{"compound": "tetragonal Cd₂SiS₄", "space_group": "I4̄, No. 82", "method": "hybrid DFT (HSE06)", "V/N [Å³/atom]": 23.6}
{"compound": "tetragonal LiHgVO₄", "space_group": "P4̄2₁m, No. 113", "method": "r2SCAN+U", "ΔH_f [eV per atom]": -1.87}
{"compound": "tetragonal Ca₂Cu₃AlGe₄", "space_group": "P4̄m2, No. 115", "method": "DFT (r2SCAN)", "r2SCAN plasma frequency [eV]": 4.87, "300 K resistivity of 8-nm-wide square nanowires calculated with the r²SCAN functional [μΩ cm]": 22.2, "ρ_ph(77 K) from Ziman's formula with r2SCAN [μΩ cm]": 2.17, "Drude relaxation time at 300 K (r2SCAN) [fs]": 15.7, "phonon-limited temperature coefficient of resistivity α (r2SCAN, 300 K) [% per K]": 0.359, "maximum-to-minimum directional resistivity ratio": 8.86}
{"compound": "monoclinic PbCu₂O₂", "space_group": "C2/c, No. 15", "method": "r2SCAN+U", "shear modulus G [GPa]": 20, "elastic modulus [GPa]": 53}
{"compound": "hexagonal LaPdTl", "space_group": "P6̄2m, No. 189", "method": "DFT (r2SCAN)", "V/N [Å³/atom]": 24.6, "experiment": "volume 24.02 Å³/atom (diffraction)"}
{"compound": "tetragonal Ga₂SiTe", "space_group": "I4̄2d, No. 122", "method": "r2SCANh", "remark": "without LO-TO splitting", "ω_max(Γ) [1/cm]": 413}
{"compound": "monoclinic Mg₂CdTe₃", "space_group": "Cc, No. 9", "method": "r2SCAN+rVV10", "ΔH_f [eV per atom]": -0.86}
{"compound": "K2NiF4-type Ba₂SnO₄", "method": "r2SCAN+rVV10", "shear modulus G [GPa]": 57, "elastic modulus [GPa]": 147}
{"compound": "tetragonal La₂O", "space_group": "P4/mmm, No. 123", "method": "DFT (r2SCAN)", "calculated density [g/cm³]": 7.05, "energy relative to the most stable decomposition products [meV atom⁻¹]": 40, "cohesive energy (E_coh) [eV per atom]": 5.57, "total density of states (TDOS) at E_F [per eV per atom]": 0.99}
{"compound": "tetragonal Tl₂CdSnS₄", "space_group": "I4̄2m, No. 121", "method": "DFT (r2SCAN)", "high-frequency relative permittivity": 7.10}
{"compound": "La2BiTe", "space_group": "I41/amd", "method": "r2SCAN+rVV10", "ΔH_f [eV per atom]": -1.60}
{"compound": "CuCo4S8", "space_group": "F-43m", "method": "DFT (r2SCAN)", "magnetization M [μ_B/atom]": 0.00}
{"compound": "monoclinic MgTiMoSe₄", "space_group": "Cm, No. 8", "method": "DFT (r2SCAN)", "calculated density [g/cm³]": 5.71, "energy relative to the most stable decomposition products [meV atom⁻¹]": 98, "cohesive energy (E_coh) [eV per atom]": 4.21, "total density of states (TDOS) at E_F [per eV per atom]": 0.37}
{"compound": "orthorhombic Ba₂SmInSe₅", "space_group": "Cmc2₁, No. 36", "method": "r2SCAN+rVV10", "r2SCAN-BTE phonon thermal conductivity at 300 K, maximised over all directions [W/m·K]": 2.97}
{"compound": "orthorhombic Sc₅Sb₄Te", "space_group": "Immm, No. 71", "method": "the Boltzmann equation for a metal (on r2SCAN's electron-phonon coupling, with PBEsol's spin-orbit correction)", "electron λ_mfp (300 K, r2SCAN, any SOC correction applied) [nm]": 14.8, "phonon contribution to the electrical resistivity at 300 K [μΩ cm]": 22.20, "300 K resistivity of 8-nm-wide square nanowires from r2SCAN, corrected for spin-orbit interaction where applicable [μΩ cm]": 38.6, "r2SCAN Drude scattering time τ of electrons at 300 K, including any SOC correction [fs]": 24.7, "ρ_max/ρ_min over directions (r2SCAN, SOC-corrected where applicable)": 1.22, "r2SCAN electron-phonon resistivity at 300 K in the lowest-resistivity direction, including any SOC correction [μΩ cm]": 20.17}
{"compound": "tetragonal CuBe₂GaSe₄", "space_group": "I4̄, No. 82", "method": "hybrid DFT (HSE06)", "calculated direct gap E_g^dir [eV]": 2.47, "calculated band gap including spin-orbit coupling [eV]": 2.37, "calculated density [g/cm³]": 5.00, "energy relative to the most stable decomposition products [meV atom⁻¹]": 19}
{"compound": "half-Heusler MgPdSb", "space_group": "F-43m", "method": "DFT (r2SCAN)", "V/N [Å³/atom]": 20.8}
{"compound": "monoclinic Ag₂SO₃", "space_group": "P2₁/c, No. 14", "method": "DFT (r2SCAN)", "shear modulus G [GPa]": 13, "elastic modulus [GPa]": 36}
{"compound": "cubic SrPtGe", "space_group": "P2₁3, No. 198", "system": "(210)-oriented surface", "method": "r2SCAN+rVV10", "surface energy γ [J/m²]": 1.21}
{"compound": "scheelite-type ScVO₄", "method": "DD-r2SCANH", "DD-r2SCANH minimum direct gap minus fundamental gap [eV]": 0.00}
{"compound": "CaMg2H6", "space_group": "P4/mmm", "method": "hybrid DFT (HSE06)", "calculated direct gap E_g^dir [eV]": 3.42}
{"compound": "cubic Nb₃Co₂Si", "space_group": "Fd3̄m, No. 227", "method": "DFT (r2SCAN)", "magnetization M [μ_B/atom]": 0.40}
{"compound": "orthorhombic MgCrO₄", "space_group": "Cmcm, No. 63", "system": "temperature: 300", "method": "hybrid DFT (HSE06)", "HSE06 κ_ph(300 K) along the crystallographic c axis from the Peierls–Boltzmann equation [W/m·K]": 5.57}
{"compound": "rhombohedral KZn₂(BO₃)F₂", "space_group": "R32, No. 155", "system": "(0001)-oriented surface", "method": "DFT (r2SCAN)", "IP [eV]": 5.95}